ferroelectric lithium metatantalate [R3c, #161]
functional: PBE
remark: doubtful: it includes the strain energy of another functional's geometry
enthalpy of formation: -2.68 eV atom⁻¹
measured: formation enthalpy = -1416 kJ/mol, or -2.935 eV/atom (rhombohedral, powder, 298 K, oxide melt solution calorimetry with thermochemical cycle)

IrPtSi2 [Pmn21]
functional: PET-MAD-S 1.6 (machine-learned potential)
enthalpy of formation: -0.76 eV atom⁻¹